First-principles data

Bi2TeSe6 (space group C2/m) / r2SCAN+D4 / cell volume per atom 27.7 Å³ per atom
CuAlTeSe (space group Cc) / hybrid DFT (HSE06) / cell volume per atom 24.7 Å³ per atom
tetragonal Ir5Mg2GeB2 (space group #127) / DFT (r2SCAN) / cell volume per atom 12.9 Å³ per atom
In2AsSe (space group P4/mmm) / DFT (r2SCAN) / cell volume per atom 23.7 Å³ per atom
hexagonal Y3Ho (space group #194) / DFT (r2SCAN) / cell volume per atom 33.2 Å³ per atom
tetragonal TiZr4SiSb2 (space group #140) / DFT-PBEsol / cell volume per atom 19.6 Å³ per atom
triclinic TaHf7O16 (space group #1) / r2SCAN0 / cell volume per atom 11.4 Å³ per atom
cubic RuCrTa2 (space group #225) / DFT (r2SCAN) / cell volume per atom 15.1 Å³ per atom
layered lithium chromium oxide (space group #166) / r2SCAN+U / cell volume per atom 8.7 Å³ per atom; vs experiment: volume 8.76 Å³/atom (diffraction)
tetragonal Fe3B2 (space group #127) / DFT (r2SCAN) / cell volume per atom 8.8 Å³ per atom
cubic InY3O6 (space group #206) / r2SCAN+rVV10 / cell volume per atom 14.4 Å³ per atom
orthorhombic Bi4CaO9 (space group #36) / DFT (r2SCAN) / cell volume per atom 14.5 Å³ per atom